DFT results

PBE gives a (010)-oriented film of ZrO2 (about 10 Å thick, with Se for the outermost O) an ionization energy of 6.43 eV.
HSE06@PBE gives a sheet of InGaSSe [R3m] (2 layers) (remark: doubtful) an ionization energy of 6.32 eV.
PBE predicts that a trigonal ordered In0.5Ga0.5P0.5As0.5(11-20) slab [P3m1, no. 156] (8.1 Å film) has an ionization energy of 5.27 eV.
r2SCAN predicts that a rhombohedral ordered GaP0.2As0.8(11-20) slab [R3m, no. 160] (8.1 Å film) has an ionization energy of 5.29 eV.
PBEsol predicts that a tetragonal BeZnO2(110) slab [I-42d, no. 122] (6.1 Å film) has an ionization energy of 6.31 eV.
r²SCAN+D3(BJ) gives a sheet of Sn3S2Se4 [R3] (1 layer) (remark: doubtful) an ionization energy of 6.56 eV.
PBEsol predicts that a trigonal ordered Ga0.5Al0.5As(11-20) slab [P3m1, no. 156] (16.0 Å film) has an ionization energy of 5.12 eV.
PBE gives a zinc blende CdTe(110) slab (7.0 Å film) an ionization energy of 5.29 eV. When it is measured, the ionisation energy is 5.8 eV ((110) face).
WC gives a tetragonal ordered KBr0.5I0.5(110) slab [P4/mmm, no. 123] (14.8 Å film) an ionization energy of 5.02 eV.
HSE06 gives a sheet of GeSb2Te4 [R3m] (1 layer) (remark: doubtful) an ionization energy of 5.35 eV.
PBEsol predicts that a Ge-I(110) slab (4.0 Å film, hydrogen-capped) has an ionization energy of 4.89 eV.
LDA predicts that an ultrathin sheet of monoclinic InGa5Te6 [Cm, no. 8] (2 layers) has an ionization energy of 4.91 eV.
LDA predicts that a monoclinic Ga3P2As(010) slab [Cm, no. 8] (11.7 Å film) has an ionization energy of 5.35 eV.
PBEsol predicts that a monoclinic GeSi2N4(010) slab [P21/m, no. 11] (7.4 Å film) has an ionization energy of 5.87 eV.
revPBE+D3(BJ) predicts that a monoclinic Sb2STe2(010) slab [C2/m, no. 12] (4.1 Å film) has an ionization energy of 5.13 eV.
LDA predicts that the (11-20) surface of Ga2Al3Sb5 [Cm] (8.7 Å film) has an ionization energy of 4.90 eV.
r2SCAN predicts that the (010) surface of Na5LiC6 [Imm2] (18.2 Å film) has an ionization energy of 4.90 eV.
LDA predicts that a sheet of HfSSe [P3m1] (1 layer) has an ionization energy of 5.92 eV.
HSEsol gives an ultrathin sheet of WTe2 an ionization energy of 5.12 eV.
HSE06 predicts that Te on the Cl site in a sheet of PbCl2 (12.5% Te) (remark: doubtful) has an ionization energy of 6.92 eV.
HSE06@PBE gives an orthorhombic Al3P2As(010) slab [Imm2, no. 44] (11.8 Å film) an ionization energy of 5.93 eV.
PBE+D4 predicts that the (11-20) surface of MgCdTe2 [R3m] (9.2 Å film) has an ionization energy of 5.55 eV.
MS2 gives an orthorhombic SnS(010) slab [Pnma, no. 62] (6.0 Å film) an ionization energy of 4.97 eV. Experimentally, SnS (Pnma) has an ionisation energy of 4.71 eV (single crystal, 300 K, XPS).
HSE06 predicts that an orthorhombic CsPbBr3(010) slab (4.5 Å film) has an ionization energy of 6.99 eV. Experimentally, CsPbBr3 (Pnma) has an ionisation energy of 5.91 eV (film, UPS).
LAK predicts that an ultrathin sheet of orthorhombic ordered GeS0.5Se0.5 [Pmc21, no. 26] (1 layer) has an ionization energy of 4.87 eV. In experiments on GeS0.5Se0.5 (alloy, Pnma), the ionisation energy is 5.6 eV (XPS).
PBE predicts that a rhombohedral NaHFCl(11-20) slab [R3m, no. 160] (6.1 Å film) has an ionization energy of 6.80 eV.
HSE06 predicts that an orthorhombic ordered Si0.5Sn0.5(100) slab [Pmma, no. 51] (12.4 Å film, hydrogen-capped) has an ionization energy of 4.78 eV.
PBEsol predicts that the (100) surface of Si3GeSn2 [I-4m2] (6.2 Å film, hydrogen-capped) has an ionization energy of 4.59 eV.
HSE06 predicts that Ge on the Al site in a sheet of AlS (1 in 18) (remark: doubtful) has an ionization energy of 3.98 eV.
PBEsol predicts that a trigonal InGaAlP3(11-20) slab [P3m1, no. 156] (4.0 Å film) has an ionization energy of 5.67 eV.
PW91 gives an ultrathin sheet of MoS2 an ionization energy of 6.02 eV.
PBE+D3(BJ) gives an ultrathin sheet of CdI2-type SnSe2 (4 layers) an ionization energy of 5.84 eV.